As₂NiO₆ in P3̄1m was studied in HSE03, where its largest local spin magnetic moment μ_spin equals 1.766 Bohr magnetons. In the lab, it shows an ordered moment of 2.11 μB (for Ni).
A free-standing 2D crystal of ordered Hf₀.₂₅Zr₀.₇₅S₂ was studied in GGA-PBE, where its calculated minimum direct band gap equals 1.179 eV.
ordered HgS₀.₅Se₀.₅ in P3m1 (biaxially strained by -1.2% in the (0001) plane) was studied in PET-MAD-S 1.6 (machine-learned potential), where its wavenumber of the lowest-lying optical phonon at the Brillouin zone centre (negative if imaginary) equals 22.07 cm⁻¹.
CNNb₂ in C2/m was studied in GGA-PBE, where its a equals 9.968 Å, its b lattice parameter equals 4.435 Å, its c-axis length equals 6.342 Å, its D_calc equals 7.950 g/cm³, its average nearest-neighbor distance equals 2.196 Å and its conventional-cell β equals 108.8 deg.
Within SevenNet-l3i5+D3(BJ) (machine-learned potential), S in P3₁21 (P = 1.5 GPa) is found to have a mean atomic volume of 21.1 Å³/atom. When S (Fddd) at ambient pressure is measured, the volume is 25.76 Å³/atom (298 K, diffraction).
Within LDA, MgBi2TiO6 in R3 (+0.8% biaxial strain in the (0001) plane) is found to have a lattice strain perpendicular to the (0001) planes of -0.588 %.
Within GGA-PBE, AlAs₂Ga₂P in P3m1 (biaxially strained by +1% in the (0001) plane) is found to have an a of 4.045 Å, a c-axis length of 9.758 Å, a D_calc of 4.171 g/cm³, an average nearest-neighbor distance of 2.443 Å, a distance from gallium to the closest atom in its first coordination shell of 2.451 Å and a longest Ga–neighbour distance in the first coordination sphere of 2.487 Å.
Within GGA-PBEsol, In4AlPSb4 in P4mm is found to have a mean atomic volume of 25.8 Å³/atom.